1. CuAu-type CuInS2, Pt substitutional on Cu, 1 of 8 replaced: r²SCAN theoretical widest gap near the Fermi level 0.847 eV, theoretical gap between filled and empty levels 0.000 eV; vs measured: undoped CuInS2 (chalcopyrite, I-42d): band gap 1.55 eV
2. CdIn4P4S [R3m], Ge substitutional on In (site 4 of 4), 1 of 16 replaced: HSE (remark: doubtful) theoretical widest gap near the Fermi level 0.774 eV, net spin moment of the cell 0.250 μB, largest spin moment on one atom 0.037 μB
3. BaOsTeO6 [P312], neutral interstitial Li, cell size N_atoms = 27: rSCAN theoretical widest gap near the Fermi level 0.691 eV, theoretical gap between filled and empty levels 0.000 eV
4. Y3BiO6 (yttrium bismuth oxide) [R-3], Ge substitutional on Bi (site 2 of 2), 1 of 4 replaced: r²SCAN theoretical widest gap near the Fermi level 1.543 eV, theoretical gap between filled and empty levels 0.558 eV
5. rhombohedral perovskite LaAlO3: HSE theoretical widest gap near the Fermi level 5.309 eV, theoretical gap between filled and empty levels 5.309 eV; vs measured: band gap 5.6 eV (single crystal, optical measurement)
6. Sr4Hf3TiO12 (strontium hafnium titanium oxide) [P-1], neutral vacant Sr site (8-fold site), cell size N_atoms = 40: AM05 (remark: doubtful: the moment doesn't fit the electron count, so bands are partly filled on this k-mesh) theoretical widest gap near the Fermi level 2.711 eV, theoretical gap between filled and empty levels 0.000 eV
7. In3Ga2N5 [Imm2], neutral Ga vacancy, 30-atom cell: HISS theoretical widest gap near the Fermi level 1.994 eV, theoretical gap between filled and empty levels 1.994 eV, net spin moment of the cell 3 μB, largest spin moment on one atom 0.777 μB
8. thortveitite-type Sc2Ge2O7 [C2/m], Ru substituting for Ge, 1 in 6: HSEsol theoretical widest gap near the Fermi level 2.760 eV, theoretical gap between filled and empty levels 2.760 eV
9. Ca6GeO8 [Fm-3m], neutral Ge self-interstitial, cell size N_atoms = 30: GGA-PBEsol theoretical widest gap near the Fermi level 2.138 eV, theoretical gap between filled and empty levels 0.000 eV
10. In7Te10 (indium telluride) [R32], Ge substitutional on Te (site 5 of 5), 1 of 20 replaced: HSE theoretical widest gap near the Fermi level 1.403 eV, theoretical gap between filled and empty levels 1.403 eV
11. fergusonite LaNbO4 [C2/c]: HSE theoretical widest gap near the Fermi level 5.351 eV, theoretical gap between filled and empty levels 5.351 eV; vs measured: band gap 4.35 eV (monoclinic fergusonite, powder, UV-vis diffuse reflectance)
12. h-BN [P63/mmc]: vdW-DF3-opt2 theoretical widest gap near the Fermi level 4.133 eV, theoretical gap between filled and empty levels 4.133 eV; vs measured: band gap 6.4 eV (hexagonal, approximate)